First-principles data

ordered Cd0.75Zn0.25Se (I-42m) was studied in HISS, where its theoretical smallest direct gap equals 2.069 eV.

ordered Si0.5Sn0.5 (P63mc) was studied in MS-PBEl, where its theoretical smallest direct gap equals 0.718 eV.

ScHg2AgSe3S (Cm) (at the lattice parameters of AgHg2GaSe3S) was studied in AM05, where its theoretical smallest direct gap equals 0.929 eV.

MgSrNBr (R-3m) was studied in DD-PBE0, where its theoretical smallest direct gap equals 3.450 eV.

Within r²SCAN0, GaS (R3m) (+3% biaxial strain in the (0001) plane, other dimensions held) is found to have a theoretical smallest direct gap of 2.992 eV. Measurements on unstrained GaS (P63/mmc) find a smallest direct gap of 2.79 eV (powder, diffuse reflectance).

Within HSE12s, Cu2SiSe3 (Imm2) (at the lattice parameters of Cu2SiS3) is found to have a theoretical smallest direct gap of 0.798 eV.

Within HSE06, ordered NaBr0.25Cl0.75 (Amm2) is found to have a theoretical smallest direct gap of 5.576 eV.

Sn2Pb3Se4Te (R3m) was studied in HISS (remark: doubtful: the cell's symmetry or starting geometry may have kept it from a lower structure), where its theoretical smallest direct gap equals 0.656 eV.